Calculated properties

HSEsol gives tetragonal CdCa₄Ba (space group P4/mmm, #123) a volume of 40.3 Å³/atom.
PBEsol+D3(BJ) gives ceria (ceric oxide) (biaxial ε∥ = +0.5%, (111) plane) a volume of 13.0 Å³/atom. Measurements on unstrained CeO2 (Fm-3m) find a volume of 13.20 Å³/atom (diffraction).
LDA predicts that tetragonal CrWV₂Ta₂ (space group P4mm, #99) has a volume of 14.3 Å³/atom.
GGA-PBEsol predicts that tetragonal ordered Ge₀.₂₅Si₀.₇₅C (space group P4̄m2, #115) (uniaxial [001] strain of +1.5%) (remark: without LO-TO splitting) has a highest zone-center phonon frequency of 886 cm-1.
MS2 gives Ag3PSe4 (space group P-43m) a density of states within about 0.2 eV of the Fermi level of 0.124 states/eV per atom.
SCAN gives W3MoSe2Te6 (space group P3m1) (remark: doubtful: it includes the strain energy of another functional's geometry) a formation energy of -0.18 eV/atom.
GGA-PBEsol gives orthorhombic ordered Sr₀.₅Ca₀.₅N₆ (space group F222, #22) a shear modulus (Hill average) of 21.15 GPa, a Young's modulus (Hill average) of 54.87 GPa, a highest zone-centre vibration of the computed cell of 2170 cm⁻¹, an energy of mixing from SrN6 and CaN6 in the Fddd structure of 1.893 meV/atom, a Poisson's ratio (Hill average) of 0.297 and a longitudinal speed of sound in a polycrystal of 5.369 km/s.
HSE predicts that ZrNbGa2Sb2 (space group P4mm) (remark: without LO-TO splitting) has a highest zone-center phonon frequency of 218 cm-1.
PBEsol+SOC predicts that AuCrS2 (space group R-3m) (-2% biaxial strain in the (10-10) plane) has a net magnetic moment of 0.00 μB/atom.
AM05 gives Ti3Cu2 (space group I4/mmm) (at 4 GPa) a calculated band gap of 0.00 eV.
HSE predicts that GaAl2Sb3 (space group I-4m2) has a calculated band gap of 1.40 eV.
r²SCAN predicts that Ga4Al3PAs6 (space group R3m) (on the lattice of In4Al3PAs6) has a lowest optical phonon at the zone centre (negative if imaginary) of 38.46 cm⁻¹.
HSE predicts that hexagonal BeAgAs (space group P6₃/mmc, #194) has a calculated smallest direct gap of 1.235 eV.
HSE predicts that tetragonal Be₂SrP₂ (space group I4/mmm, #139) has a calculated smallest direct gap of 1.487 eV.
SevenNet-l3i5 (machine-learned potential) gives rhombohedral Mg₂HgBeS₄ (space group R3m, #160) a lowest optical phonon at the zone centre (negative if imaginary) of 32.81 cm⁻¹.
WC gives CsKLi2Te2 (space group P-3m1) a hole mass (harmonic mean over directions) of 0.661 m_e.